* Co2Ag3Al [P2/m, No. 10]: DFT-PBEsol ΔH_f 0.19 eV per atom
* ordered In0.375Ga0.625Sb [Pm, No. 6]: r²SCAN+D4 (remark: doubtful: it includes the strain energy of another functional's geometry) ΔH_f -0.18 eV per atom
* NiAs-type CrSb [P63/mmc], +1% uniaxial strain along [11-20]: PBE+rVV10L calculated band gap 0.00 eV; vs expt.: unstrained CrSb (P63/mmc): band gap 0 eV (metallic, no gap)
* CsCl-type AlNi, (111) plane strained biaxially by +4.5%, remaining dimensions unchanged: DFT-PBEsol mean density of states in a window of roughly ±0.2 eV centred on E_F 0.448 states/eV per atom, average electron speed at the Fermi level 6.977 10⁵ m/s, total energy per atom referenced to zero strain 56.07 meV/atom, average in-plane normal stress (+ tensile, − compressive) 15.47 GPa